Simulation summary

formula  space group  system  functional  result  experimental value
cubic BaTiO3  Pm-3m  +1.12% shear strain between [001] and [110]  PBE  calculated band gap 1.79 eV  unstrained BaTiO3 (Pm-3m): band gap = 3.41 eV (thermal gap from high-temperature equilibrium conductivity (above 600 C), conductivity minimum vs PO2)
GeSnSe4  -  sheet, on the lattice of HfSnSe4  PBEsol  ionization energy 5.83 eV  -
NNb  I41md, tetragonal  -  PBE  density 8.113 g/cm³; mean distance to the nearest neighbour 2.224 Å; lattice constant a 2.911 Å; lattice constant c 10.33 Å; mean distance from the N site to its 6 nearest neighbours 2.239 Å  NNb (rock salt (B1), Fm-3m): density = 8.48 g/cm³ (X-ray density)
double perovskite BiCs2F6Na  -  -  r2SCAN  calculated smallest direct gap 5.809 eV  -
Ni2GeSi  Pmn21  -  vdW-DF-C09  volume 12.7 Å³/atom  -
MoSi6TiZr  P2, monoclinic  -  PBEsol  volume 14.4 Å³/atom  -
O5TaV  Pmm2, orthorhombic  -  PBE  volume 13.3 Å³/atom  O5TaV (Pnma): volume = 16.19 Å³/atom (diffraction)
AlBN2  P-3m1, trigonal  pressurized to 1 GPa  PBE+D3(BJ)  lattice constant a 2.864 Å; lattice constant c 13.28 Å; density 2.316 g/cm³; mean distance to the nearest neighbour 1.654 Å; shortest distance from Al to its first shell of neighbours 1.654 Å; longest distance from Al to its first shell of neighbours 1.654 Å  -
ordered Ge0.375Si0.625  Cm, monoclinic  biaxially strained by +3% in the (100) plane  PBEsol  energy relative to the unstrained cell 20.33 meV/atom; mean in-plane stress, positive in tension 4.716 GPa  -
H3NaOW  P-1, triclinic  -  HSE06  calculated band gap 0.00 eV  -
Tl2CO3  P63/mcm  -  rSCAN  formation energy -1.19 eV/atom  Tl2CO3 (C2/m): formation enthalpy = -700 kJ/mol (298 K)
α-NiS  -  uniaxial [1-100] strain of +1%  PBEsol  mean transverse strain -0.411 %  -